Simulation summary

[r2SCAN+D3(BJ)] MgO4W in C2/c: atomic volume = 12 Å^3/atom [experiment: MgO4W (P2/c): volume 11.00 Å³/atom (diffraction)]
[hybrid DFT (HSE06)] Al3Hf3Pd2 in P-62m: atomic volume = 18 Å^3/atom
[SevenNet-l3i5 (machine-learned potential)] Ti4NbGa3 in I4/mcm: atomic volume = 17 Å^3/atom
[MACE-MPA-0 (machine-learned potential)] GaGe3Y5 in Cm: atomic volume = 24 Å^3/atom
[SevenNet-0 (machine-learned potential)] Fe3Pt in P6_3/mmc: atomic volume = 13 Å^3/atom [experiment: Fe3Pt (Pm-3m): volume 12.97 Å³/atom (diffraction)]
[DFT-PBEsol] AuB2Pt in F222: atomic volume = 14 Å^3/atom
[DFT (r2SCAN)] Ag4O4Si in P4_2/n: atomic volume = 15 Å^3/atom [experiment: volume 14.75 Å³/atom (diffraction)]
[DFT-PBEsol] ScTiNi in Pnma: atomic volume = 16 Å^3/atom
[DFT (r2SCAN)] ordered Al1.25Ga0.75GeO5 in P1: atomic volume = 12 Å^3/atom
[DFT-PBEsol] F2MnO in P2_1/c: atomic volume = 12 Å^3/atom
[DFT (r2SCAN)] Hf2Zn3 in Cmcm: atomic volume = 17 Å^3/atom
[MACE-MPA-0 (machine-learned potential)] Ac4AgCu3O4S3Se in Cm: atomic volume = 20 Å^3/atom
[DFT (r2SCAN)] NiSi2 in Fm-3m: atomic volume = 13 Å^3/atom [experiment: volume 13.17 Å³/atom (diffraction)]
[DFT (r2SCAN)] AsO8PZn3 in P1: atomic volume = 12 Å^3/atom
[MACE-MPA-0 (machine-learned potential)] Pb7Ge5O16 in Pm (remark: doubtful: it relaxed to a cell whose proportions differ from the given one's by over 8%): atomic volume = 18 Å^3/atom
[DFT-PBEsol] ordered Ba0.5Ca0.5Au in P4/mmm: atomic volume = 26 Å^3/atom
[DFT-PBEsol] Br5CsMgRb2 in Immm: atomic volume = 36 Å^3/atom
[MACE-MPA-0 (machine-learned potential)] CsRhSe2 in R-3m: atomic volume = 26 Å^3/atom
[DFT (r2SCAN)] Cs4CuNi3As4 in P1: atomic volume = 31 Å^3/atom
[WC] Ca2Sb2O2Se3 in C2/m: atomic volume = 21 Å^3/atom
[DFT-PBEsol] ScPO4 in Cmcm: atomic volume = 12 Å^3/atom [experiment: ScPO4 (I41/amd): volume 10.50 Å³/atom (diffraction)]
[DFT-PBEsol] AlGaInN3 in Cc: atomic volume = 12 Å^3/atom
[DFT-PBEsol] AuHf4S8 in F-43m: atomic volume = 22 Å^3/atom
[DFT-PBEsol] B3Mo2Sc2 in P-1: atomic volume = 14 Å^3/atom